Computed values

B19 TiPt by DFT-PBEsol -> atomic volume 15.1 Å³/atom; vs observed: TiPt (Pm-3m): volume = 16.26 Å³/atom (diffraction)
α-MnS by r2SCAN+D4 -> atomic volume 17.0 Å³/atom; vs observed: volume = 17.82 Å³/atom (diffraction)
IrSb3 [Im-3] by LAK -> atomic volume 26.6 Å³/atom; vs observed: volume = 24.76 Å³/atom (diffraction)
kagome FeGe by vdW-DF-cx -> atomic volume 13.9 Å³/atom; vs observed: FeGe (P213): volume = 12.89 Å³/atom (diffraction)
RhPb [P6/mmm] by DFT-r2SCAN -> atomic volume 20.9 Å³/atom; vs observed: volume = 20.61 Å³/atom (diffraction)
α-Ag₃VO₄ by optB86b-vdW -> atomic volume 14.4 Å³/atom; vs observed: volume = 14.58 Å³/atom (100 K, diffraction)
CsNO₃ [P3₁] by BLYP -> atomic volume 20.2 Å³/atom; vs observed: volume = 18.00 Å³/atom (diffraction)
Rb₃Sb₂Br₉ [P3̄m1] by vdW-DF-cx -> atomic volume 36.0 Å³/atom; vs observed: volume = 37.89 Å³/atom (diffraction)
Be₂SiO₄ [R3̄] by DFT-r2SCAN -> atomic volume 8.8 Å³/atom; vs observed: volume = 8.75 Å³/atom (298 K, diffraction)
CaZn₂ [Imma] by DFT (LDA) -> atomic volume 19.1 Å³/atom
orthorhombic WTe₂ by r2SCANh -> atomic volume 27.8 Å³/atom
Ti₂SnC MAX phase by DFT-PBE -> atomic volume 15.1 Å³/atom
Pb₇O₄(BO₃)Br₃ [C2/c] by DFT (LDA) -> atomic volume 20.0 Å³/atom; vs observed: volume = 21.17 Å³/atom (293 K, diffraction)
orthorhombic K₃SbS₄ by vdW-DF3-opt2 -> atomic volume 28.2 Å³/atom; vs observed: volume = 29.12 Å³/atom (diffraction)
gamma-Sn₃N₄ by DFT-r2SCAN -> atomic volume 13.2 Å³/atom
D03 Fe₃Al by HSE06+D3 -> atomic volume 12.2 Å³/atom